cubic MgHfIr₂ (No. 225) by TASK -> density of states within about 0.2 eV of the Fermi energy 0.055 states/eV per atom
hexagonal Na₂Be₂SbAs (No. 187), 1 + 1 superlattice by DFT (LDA) -> theoretical band-gap energy 0.64 eV
Ga5AlAs4Sb2 (Pmm2) by SCAN+rVV10 -> formation energy from the elements -0.29 eV per atom
NaLiTeO4 (I-4) by DFT-PBEsol -> frequency of the lowest Γ-point optical mode (negative values denote imaginary frequencies) 135.2 cm⁻¹
CsCl-type LiPd (No. 221), +1% biaxial strain in the (111) plane by DFT-r2SCAN -> frequency of the lowest Γ-point optical mode (negative values denote imaginary frequencies) 362.5 cm⁻¹
orthorhombic HfSiC₂ (No. 26) by DFT-HSE06 -> theoretical band-gap energy 1.02 eV
tetragonal Rh₅Au (No. 123) by DFT (LDA) -> atomic volume 13.9 Å³ per atom
orthorhombic Ta₅Ru (No. 65), +1.5% uniaxial strain along [100] by DFT-PBEsol (remark: without LO-TO splitting) -> ω_max(Γ) 200 cm⁻¹
rhombohedral VMoF₆ (No. 148) by DFT-HSE06 -> atomic volume 14.1 Å³ per atom
hexagonal ordered Mg₀.₇₅Cd₀.₂₅O (No. 187) by BEEF-vdW -> frequency of the lowest Γ-point optical mode (negative values denote imaginary frequencies) 98.73 cm⁻¹
rock-salt HfN (Fm-3m), +1% biaxial strain in the (111) plane by DFT (LDA) -> atomic volume 11.3 Å³ per atom [lab value: unstrained HfN (Fm-3m): volume = 11.53 Å³/atom (diffraction)]
orthorhombic TeSe₃O₈ (No. 40), -2% uniaxial strain along [010] by r2SCAN+D3(BJ) (remark: without LO-TO splitting) -> ω_max(Γ) 910 cm⁻¹
trigonal PtTiNb₂S₈ (No. 156), +2.4% biaxial strain in the (0001) plane, other dimensions held by r2SCAN+D3(BJ) -> density of states within about 0.4 eV of the Fermi energy 0.417 states/eV per atom, E(ε) − E(0) 13.95 meV per atom, mean in-plane normal stress in the tension-positive convention 4.537 GPa
rhombohedral ScAs₃Te₆ (No. 160) by DD-r2SCANH -> theoretical direct gap E_g,dir 0.753 eV
cubic ScCu₅ (No. 216) by SCAN -> formation energy from the elements -0.19 eV per atom
trigonal Ti₆CN₅ (No. 162) by rSCAN -> formation energy from the elements -1.70 eV per atom
TaSi3C4 (R3m) by DFT-r2SCAN -> density ρ 5.750 g cm⁻³, average nearest-neighbour interatomic distance 1.920 angstrom, lattice parameter a 3.143 angstrom, lattice parameter c 31.72 angstrom, mean distance between the tantalum site and the 4 closest atoms 2.067 angstrom
orthorhombic H₅NF₂ (No. 44) by HSE06+D3 -> frequency of the lowest Γ-point optical mode (negative values denote imaginary frequencies) 98.03 cm⁻¹
orthorhombic HfNb₅Pd₂ (No. 71), -1% biaxial strain in the (100) plane by DFT-r2SCAN (remark: without LO-TO splitting) -> ω_max(Γ) 230 cm⁻¹
tetragonal Ti₃Mn₂Ru (No. 123) by DFT-PBEsol -> net magnetic moment μ 0.16 μB/atom
B2NP (P-4m2) by DFT (LDA) -> hole conductivity effective mass (directional harmonic mean) 0.242 mₑ, G_Hill 223.4 GPa, polycrystalline Young's modulus (Hill) 513.2 GPa, C11 541.0 GPa, C12 42.35 GPa
monoclinic CaZn₂PI₃ (No. 6) by SCAN+rVV10 -> theoretical band-gap energy 2.70 eV
AgCuCdGeS4 (I-4) by PET-MAD-S 1.6+D3(BJ) (machine-learned potential) -> frequency of the lowest Γ-point optical mode (negative values denote imaginary frequencies) 39.92 cm⁻¹, directionally averaged lattice thermal conductivity κ_L at 300 K 1.064 W/(m K), lattice thermal conductivity κ_⊥ (normal to c) at 300 K 1.165 W/(m K), lattice thermal conductivity parallel to c (300 K) 0.863 W/(m K), Tr(κ_L)/3 at 300 K with zero isotopic mass variance 1.069 W/(m K)
Ti3WPd2 (Cmmm), at 3 GPa by DFT (LDA) -> atomic volume 14.7 Å³ per atom